Calculated properties

DFT (r2SCAN) gives HfVSi (P4/nmm) an atomic volume of 15.8 Å3/atom.
DFT (PBEsol) gives HfTa3V6Si2 (P3m1) an atomic volume of 14.5 Å3/atom.
DFT (r2SCAN) gives LuAG (lutetium aluminium garnet) an atomic volume of 10.5 Å3/atom.
In the lab, NH4H2PO4 (P212121) shows a volume of 8.85 Å³/atom (diffraction). r²SCAN+rVV10 gives antiferroelectric NH4H2PO4 an atomic volume of 9.6 Å3/atom.